Calculated properties

GaSb3O6 (P-1) was studied in r2SCAN+rVV10, where its magnetization M equals 0.00 Bohr magnetons per atom.
Within r2SCAN+rVV10, Bi2Mg8Te5(11-22) (P3m1) (remark: perhaps lowered by a distortion) is found to have a surface energy per unit area of 0.54 J m-2.
Within r2SCAN, Ti2VMn(331) (Fm-3m) is found to have a surface energy per unit area of 2.04 J m-2.
InSbSiSe5 (P21/c) was studied in r2SCAN+rVV10, where its cell volume per atom equals 27.3 Å^3/atom.
In experiments on BaSO4 (Pnma), the density is 4.48 g/cm³ (298 K) and the cohesive energy is 2929 kJ/mol, or 5.06 eV per atom (298 K, enthalpy of atomisation at 298.15 K). Within r2SCAN, cubic BaSO4 is found to have a theoretical density of 4.00 g cm⁻³, a ΔE vs. competing phases of 150 meV per atom and an E_coh per atom of 5.00 eV atom⁻¹.
Within r2SCAN+rVV10, AgGeSiTe4 (P4/nmm) is found to have a magnetization M of 0.00 Bohr magnetons per atom.
Within r2SCAN, La2AlWN5 (Cc) is found to have a magnetization M of 0.00 Bohr magnetons per atom.
Within r2SCAN, the (121) surface of YFeRu (Imma) is found to have a WF of 3.39 eV.
In experiments on N2O4 (Im-3), the volume is 12.94 Å³/atom (100 K, diffraction). cubic N2O4 was studied in r2SCAN+U+rVV10, where its cell volume per atom equals 12.2 Å^3/atom.
Fe2VO5 (C2/c) was studied in HSE06, where its average altermagnetic splitting ⟨ΔE⟩ from HSE06 equals 0.280 eV.
spinel LiCr2O4 was studied in r2SCAN+U, where its elastic shear modulus equals 73 GPa and its Young modulus equals 183 GPa.
Cs4Cu3AuTe14Se2 (P1) was studied in r2SCAN+rVV10, where its cell volume per atom equals 34.5 Å^3/atom.
NiSi2O5 (Pbcm) was studied in r2SCAN+U, where its formation enthalpy equals -2.60 eV atom⁻¹.
Mn3B (I-4) (u: 6.3, double counting: fixed, bands: pbesol, kelvin: 600) was studied in PBEsol+DMFT at 600 K with U = 6.3 eV and a fixed double counting, paramagnetic, where its DMFT gap in the paramagnetic phase equals 0.0 eV, its DMFT mass enhancement equals 2.25, its γ per formula unit (DMFT) equals 24.8 mJ/(mol K²), its largest screened local moment along one axis from paramagnetic DMFT equals 1.05 Bohr magnetons and its largest equal-time local moment along one axis in DMFT equals 2.32 Bohr magnetons.
Within r2SCAN, Mg2TiNbO5N (Pbca) is found to have a formation enthalpy of -2.77 eV atom⁻¹.
CaBi(PO4)Cl2 (P-1) was studied in r2SCAN+rVV10, where its theoretical density equals 4.26 g cm⁻³, its ΔE vs. competing phases equals 46 meV per atom and its E_coh per atom equals 4.83 eV atom⁻¹.
Sc3B (Pmmm) was studied in r2SCAN, where its cell volume per atom equals 19.4 Å^3/atom.
The (011) surface of NbCrSn4 (F222) was studied in r2SCAN, where its surface energy per unit area equals 0.82 J m-2.
ordered In0.5Ga0.5Sb0.5As0.5 (P3m1) was studied in r2SCAN+rVV10, where its formation enthalpy equals -0.18 eV atom⁻¹.
In experiments on In0.25Ga0.75N (alloy, P63mc), the band gap is 2.55 eV (film, 105 nm, 295 K, optical transmission). Within HSE06, ordered In0.25Ga0.75N (Pmc21) is found to have a calculated lowest direct bandgap of 2.25 eV.
Y3NTe3 (Imm2) was studied in HSE06, where its calculated lowest direct bandgap equals 2.03 eV and its calculated E_g (with SOC) equals 1.56 eV.
Ca3IrO5 (C2/m) was studied in r2SCAN, where its magnetization M equals 0.00 Bohr magnetons per atom.
Within r2SCAN+U, MnPoO3 (Pbca) is found to have a compression modulus of 96 GPa.
Within r2SCAN with spin-orbit coupling in second variation, Mn3Al10 (P63/mmc) is found to have a μ_orb of the most magnetic atom (r2SCAN) of 0.012 Bohr magnetons.